First-principles data

Q: What does HSE06 give for skutterudite iridium triantimonide?
A: The calculated energy gap is 0.68 eV.

Q: What does r2SCAN give for Cd₄KAs₃ (space group #166)?
A: The cell volume per atom is 26.4 A^3/atom.
In experiments on it, the volume is 25.91 Å³/atom (200 K, diffraction).